A substitutional Sc impurity at the Zr site in Hf3ZrC4 in Pmmm, orthorhombic (sublattice concentration 1/4) was studied in r²SCAN, where its lattice constant a equals 3.291 Å, its lattice constant b equals 4.654 Å, its lattice constant c equals 6.583 Å, its mean distance from the doped site to its 6 nearest neighbours equals 2.346 Å and its change in volume per atom equals -0.259 %.

NbFeSb in F-43m was studied in r²SCAN, where its lattice constant a equals 5.923 Å. Experimentally, NbFeSb (F-43m) has a = 5.953 Å (polycrystal, X-ray diffraction).

Within PBE+D3(BJ), InSe in R3m is found to have a lattice constant a of 4.025 Å, a lattice constant c of 24.82 Å, a density of 5.543 g/cm³, a mean distance to the nearest neighbour of 2.655 Å and a mean spacing of the layers of 8.274 Å. Experimentally, it has a = 4 Å (rhombohedral, X-ray diffraction) and a density of 5.53 g/cm³ (rhombohedral).

SnSi3 in P3m1, trigonal was studied in r²SCAN, where its lattice constant a equals 4.025 Å, its lattice constant c equals 6.687 Å, its density equals 3.592 g/cm³, its mean distance to the nearest neighbour equals 2.421 Å and its shortest distance between two atoms other than H equals 2.362 Å.

Au3AgIn in P3m1, trigonal was studied in GGA-PBE, where its lattice constant a equals 4.599 Å and its lattice constant c equals 5.738 Å.

Within GGA-PBEsol, a substitutional Pb impurity at the Ag site in Li4AgInSn2 in R-3m, rhombohedral (sublattice concentration 1/4) is found to have a lattice constant a of 4.693 Å, a lattice constant c of 22.96 Å, a mean distance from the doped site to its 8 nearest neighbours of 2.933 Å and a change in volume per atom of 2.937 %.

Within LDA, Nb2W2Mo in I4/mmm, tetragonal is found to have a lattice constant a of 3.169 Å and a lattice constant c of 15.93 Å.

A substitutional Hf impurity at the Sc site in NaScO2 in R-3m, rhombohedral (14.3% Hf doping, +4.5% biaxial strain in the (0001) plane) was studied in GGA-PBEsol, where its lattice constant a equals 3.292 Å, its lattice constant c equals 15.95 Å, its mean distance from the doped site to its 6 nearest neighbours equals 2.136 Å and its change in volume per atom equals 0.383 %.